Benchmark for AgH2As3O9 (P-1)

Volume
- expt.: 11.83 Å³/atom (293 K, diffraction)
- calculated, r²SCAN+rVV10: 11.54 Å³/atom
- calculated, r²SCAN: 11.89 Å³/atom